C15 CaNi2 (Fd-3m): theory against experiment

Lattice constant a: lab: 7.241 Å (297 K, powder XRD); 7.239 Å (MgCu2 type, X-ray diffraction); 7.252 Å (cubic Laves phase, powder XRD) | calculated: GGA-PBE 7.201 Å; GGA-PBEsol 7.07 Å
Band gap: lab: 0 eV (a metal, no gap) | calculated: revPBE 0.00 eV; GGA-PBEsol 0.00 eV; LDA 0.00 eV; PBEsol+SOC 0.00 eV; r²SCAN 0.00 eV; HSEsol 0.00 eV; GGA-PBE 0.00 eV; TPSS 0.00 eV; LDA (VWN) 0.00 eV; OFR2 0.00 eV; vdW-DF-cx 0.00 eV; AM05 0.00 eV; optPBE-vdW 0.00 eV; PBEsol+DMFT 0.00 eV